MoP (P-6m2), -1% biaxial strain in the (0001) plane; PBE+D2; volume per atom 14.2 A^3/atom; vs experimental value: unstrained MoP (P-6m2): volume 14.35 Å³/atom (diffraction)
Al1 Sb1, -0.8% equibiaxial strain in (001); PBEsol; strain energy per atom 0.961 meV per atom; mean biaxial stress (tension positive) -0.661 GPa